DFT results

HISS predicts that PNO$_{2}$F$_{6}$ in Cmmm (under 1.5 GPa) has a computed lowest direct band-gap energy E$_{dir}$ of 6.665 eV.
HSE06 gives AlYO3 in P21/m a computed lowest direct band-gap energy E$_{dir}$ of 4.429 eV.
r2SCAN predicts that Ca$_{2}$MgTe$_{3}$ in P$\bar{3}$m1 has a computed lowest direct band-gap energy E$_{dir}$ of 2.918 eV.
Experimentally, CdZn3Se4 (alloy, F-43m) has a band gap of 2.46 eV (film, 15 K, photoluminescence). GW (G₀W₀@HSE06) gives CdZn$_{3}$Se$_{4}$ in Pm (cell parameters taken from MgZn$_{3}$Se$_{4}$) a computed lowest direct band-gap energy E$_{dir}$ of 2.610 eV.
r²SCAN0+SOC gives AgInAt$_{4}$ in I$\bar{4}$ (-0.8% equibiaxial strain in (001)) a computed lowest direct band-gap energy E$_{dir}$ of 2.044 eV.
HISS+SOC gives In$_{3}$AlAs$_{4}$ in P3m1 (cell parameters taken from In$_{3}$AlP$_{4}$) a computed lowest direct band-gap energy E$_{dir}$ of 1.806 eV.
Measurements on Ca3N2 (α, anti-bixbyite, Ia-3) find a band gap of 1.55 eV. HSE06 predicts that calcium nitride in P$\bar{3}$m1 has a computed lowest direct band-gap energy E$_{dir}$ of 3.041 eV.
PBEsol gives MgSO4 in I-4 (-0.5% uniaxial strain along [001]) a computed lowest direct band-gap energy E$_{dir}$ of 5.672 eV.
HSE06 predicts that RbCdIrBr$_{4}$Cl$_{2}$ in C2 (+1.2% equibiaxial strain in (100)) has a computed lowest direct band-gap energy E$_{dir}$ of 3.368 eV.
DD-RSH-CAM gives LiTiRhPb in F$\bar{4}$3m a computed lowest direct band-gap energy E$_{dir}$ of 1.823 eV.
DD-r²SCANH predicts that SrBi$_{2}$Ga$_{2}$O$_{7}$ in R32 has a computed lowest direct band-gap energy E$_{dir}$ of 5.813 eV.
DD-RSH-CAM gives Li7O2I3 in I4/mmm a computed lowest direct band-gap energy E$_{dir}$ of 6.755 eV.
As measured, unstrained ZnS (2H, P63mc) has a band gap of 3.91 eV (2 K, gap at Gamma). GLLB-SC gives 2H-zinc sulfide (uniaxial strain ε = +2.4% along [11$\bar{2}$0]) a computed lowest direct band-gap energy E$_{dir}$ of 3.609 eV.
In the lab, unstrained GaSb (zincblende, F-43m) shows a band gap of 0.75 eV (300 K). SCAN0 gives gallium antimonide-I (+2.4% equibiaxial strain in (111)) (remark: doubtful) a computed lowest direct band-gap energy E$_{dir}$ of 0.937 eV.
HISS gives CsRb$_{2}$ReO$_{4}$ in I$\bar{4}$ a computed lowest direct band-gap energy E$_{dir}$ of 4.071 eV.
PBEsol gives NaCdIrH6 in F-43m (at 2.5 GPa) a computed lowest direct band-gap energy E$_{dir}$ of 3.690 eV.
HSE06 predicts that HZO in Pmn2$_{1}$ (uniaxial strain ε = +1.5% along [100]) has a computed lowest direct band-gap energy E$_{dir}$ of 4.845 eV.
LDA gives CdZnS$_{2}$ in P$\bar{4}$m2 (uniaxially strained by +1.6% along [001], zero transverse strain) a computed lowest direct band-gap energy E$_{dir}$ of 1.102 eV.
Measurements on Se (P3221) at ambient pressure find a smallest direct gap of 1.95 eV (at an unstated temperature). HSE06+D3 gives rhombohedral selenium in R$\bar{3}$ (under 2 GPa) a computed lowest direct band-gap energy E$_{dir}$ of 2.198 eV.
HSE06 gives NaTl3Br4 in Cmmm (+1% uniaxial strain along [010]) a computed lowest direct band-gap energy E$_{dir}$ of 2.791 eV.
M11 gives GeSi$_{7}$ in Pmm2 a computed lowest direct band-gap energy E$_{dir}$ of 5.367 eV.
HSE06 predicts that FrCsPb$_{2}$F$_{6}$ in Fm$\bar{3}$m (-1.6% equibiaxial strain in (111)) has a computed lowest direct band-gap energy E$_{dir}$ of 3.814 eV, a strain energy per atom of 1.895 meV atom⁻¹ and a mean in-plane stress σ$_{∥}$ (positive = tensile) of -0.814 GPa.
vdW-DF3-opt2 gives RbAlSi in P6$_{3}$/mmc (cell parameters taken from KAlSi) a computed lowest direct band-gap energy E$_{dir}$ of 0.487 eV.
AM05 gives Sr$_{2}$ZnPAs in Cmc2$_{1}$ a computed lowest direct band-gap energy E$_{dir}$ of 0.509 eV.